At the r2SCANh level, TmPb₂SbO₆ [C2/c, monoclinic] (remark: without LO-TO splitting) shows a maximum zone-center phonon frequency (no LO-TO splitting) of 762 cm⁻¹.
According to r2SCAN, Ti₂V₂O₇ (titanium vanadium oxide) [P-1, triclinic] (remark: without LO-TO splitting) has a maximum zone-center phonon frequency (no LO-TO splitting) of 741 cm⁻¹.
According to r2SCANh, ErGaO3 [P63cm] (remark: without LO-TO splitting) has a maximum zone-center phonon frequency (no LO-TO splitting) of 738 cm⁻¹.
According to r2SCANh, LaGaTe2 [P21/m] (remark: without LO-TO splitting) has a maximum zone-center phonon frequency (no LO-TO splitting) of 190 cm⁻¹.
At the r2SCANh level, alpha-aluminum oxide [R-3c, rhombohedral] (remark: without LO-TO splitting) shows a maximum zone-center phonon frequency (no LO-TO splitting) of 769 cm⁻¹. Experimentally, Al2O3 (R-3c) has a highest zone-centre phonon of 751 cm⁻¹ (corundum, ceramic, Raman backscattering).
According to r2SCAN+U, spinel nickel germanate (remark: without LO-TO splitting) has a maximum zone-center phonon frequency (no LO-TO splitting) of 755 cm⁻¹.
At the r2SCAN level, strontium dialuminate (SrAl₄O₇) [C2/c, monoclinic] (remark: without LO-TO splitting) shows a maximum zone-center phonon frequency (no LO-TO splitting) of 962 cm⁻¹.
According to r2SCANh, MgCdZn2S4 [I-42m] (remark: without LO-TO splitting) has a maximum zone-center phonon frequency (no LO-TO splitting) of 373 cm⁻¹.